Calculations on a nanosheet of 1T-stannic selenide (2-layer-thick film) with DFT-LDA yield an ionization potential (IP) of 6.1 eV.

With DFT (PBEsol), we obtain for a (110)-oriented surface of GaS4V (space group Cmcm, no. 63) (11.3 Å slab) an ionization potential (IP) of 4.5 eV.

Calculations on a (0001) surface slab of silicon(IV) oxide (thickness ≈ 7 Å, S substituted for the outermost O) with HSE06@PBE yield an ionization potential (IP) of 8.0 eV.

Calculations on a (11-20)-oriented surface of AlGaO3 (space group R3c, no. 161) (4.9 Å slab) with DFT (PBE) yield an ionization potential (IP) of 6.9 eV.

Calculations on a sheet of PtSe2 with DFT (PBE) yield an ionization potential (IP) of 5.7 eV.

With DFT-LDA, we obtain for a (001)-oriented surface of ordered PbSe0.5Te0.5 (space group P-1, no. 2) (21.8 Å slab) an ionization potential (IP) of 4.2 eV.

Calculations on the (10-10) surface of wurtzite ZnSe (space group P63mc) (10.3 Å film) with HSE06@PBE yield an ionization potential (IP) of 6.3 eV. Experiment gives ZnSe (phase not stated) an ionisation energy of 6.82 eV (photothreshold).

With vdW-DF, we obtain for a (110)-oriented surface of CoO4Sb (space group Imma, no. 74) (4.2 Å slab) an ionization potential (IP) of 6.0 eV.

With PBEsol0, we obtain for a nanosheet of GeMgO4Sn2 (space group Pm, no. 6) (1-layer slab) (remark: doubtful) an ionization potential (IP) of 5.6 eV.

With revPBE, we obtain for the (010) surface of CsPbBr3 (space group Pnma) (9.0 Å film) an ionization potential (IP) of 5.8 eV. In the lab, CsPbBr3 (orthorhombic perovskite, Pnma) shows an ionisation energy of 6.53 eV (film, UPS with fitted band onset).

With r2SCAN+rVV10, we obtain for a sheet of Bi4Sb2Te9 (space group C2/m) (1 layer) an ionization potential (IP) of 5.3 eV.

With rSCAN, we obtain for a nanosheet of rhombohedral germanium(II) selenide (2-layer-thick film) (remark: doubtful) an ionization potential (IP) of 5.8 eV. Measurements on GeSe (orthorhombic (GeS-type, Pnma)) find an ionisation energy of 5.47 eV (photoemission).

Calculations on a (001)-oriented surface of AlGaInN3 (space group P21, no. 4) (9.8 Å slab) with HSE06@PBE yield an ionization potential (IP) of 6.9 eV.

Calculations on a (11-20)-oriented surface of As2BGa2Sb (space group P3m1, no. 156) (3.9 Å slab) with HSEsol yield an ionization potential (IP) of 5.6 eV.

With PBE0@PBE, we obtain for a (110)-oriented surface of rock-salt barium monosulfide (13.3 Å slab) an ionization potential (IP) of 4.9 eV. Experiment gives BaS (cubic, Fm-3m) an ionisation energy of 4.9 eV (298 K, photoelectric threshold).

With PBE+D3, we obtain for a (010)-oriented surface of Ge2N2O (space group Cmc21, no. 36) (11.6 Å slab) an ionization potential (IP) of 6.5 eV.

With HSE06@PBE, we obtain for a (110)-oriented surface of zinc-blende aluminium nitride (6.2 Å slab) an ionization potential (IP) of 6.7 eV. Experiment gives AlN (P63mc) an ionisation energy of 9.5 eV (air-exposed epitaxial film, unchanged after sputter and anneal, synchrotron ARUPS).

Calculations on a sheet of Bi2Sb2SeTe5 (space group Pm) (2 layers) with DFT-LDA yield an ionization potential (IP) of 5.2 eV.

With DFT (PBEsol), we obtain for a (100)-oriented surface of InN3Sc2 (space group C2/m, no. 12) (13.6 Å slab) an ionization potential (IP) of 4.1 eV.

Calculations on a (10-10)-oriented surface of indium mononitride (12.3 Å slab) with DFT (PBE) yield an ionization potential (IP) of 5.1 eV.

With DFT (PBE), we obtain for a (100)-oriented surface of LaO8Si2Ta (space group I-4m2, no. 119) (3.4 Å slab) an ionization potential (IP) of 6.7 eV.

Calculations on a (11-20)-oriented surface of wurtzite magnesium monoxide (space group P63mc, no. 186) (16.5 Å slab) with DFT (PBEsol) yield an ionization potential (IP) of 5.7 eV. Experimentally, MgO (Fm-3m) has an ionisation energy of 6.7 eV (MIES).

Calculations on the (11-20) surface of InGaPSb (space group P3m1) (6.3 Å film) with DFT (PBEsol) yield an ionization potential (IP) of 4.9 eV.

With DFT (PBEsol), we obtain for a (100)-oriented surface of ordered Ga0.2Al0.8As (space group Imm2, no. 44) (8.0 Å slab) an ionization potential (IP) of 5.3 eV.

With DFT (PBEsol), we obtain for a (100)-oriented surface of BeGeP4SnZn (space group I-4, no. 82) (13.5 Å slab) an ionization potential (IP) of 5.0 eV.

Calculations on a neutral Te vacancy (3-fold site) in a sheet of diantimony tritelluride (35-site supercell) with DFT (PBE) yield an ionization potential (IP) of 4.6 eV.

Calculations on a (100)-oriented surface of CN4Si2 (space group Aea2, no. 41) (13.8 Å slab) with DFT (PBE) yield an ionization potential (IP) of 6.6 eV.

Calculations on a (100)-oriented surface of AlAs2In2Sb (space group Imm2, no. 44) (8.7 Å slab) with DFT (r2SCAN) yield an ionization potential (IP) of 5.1 eV.

Calculations on a (111)-oriented surface of tin difluoride (space group Fm-3m, no. 225) (6.7 Å slab) with HSE06@PBE yield an ionization potential (IP) of 6.3 eV.

Calculations on a (001)-oriented surface of sodium metaantimonite (space group C2/c, no. 15) (10.9 Å slab) with TPSS yield an ionization potential (IP) of 4.7 eV.

With DFT (PBEsol), we obtain for a (010)-oriented surface of AlAs2B3P2 (space group Cm, no. 8) (6.8 Å slab) an ionization potential (IP) of 5.2 eV.

Calculations on a nanosheet of ordered SnS0.5Se1.5 (space group P21/m, no. 11) (3-layer-thick film) with r2SCAN+D3(BJ) (remark: doubtful) yield an ionization potential (IP) of 6.4 eV.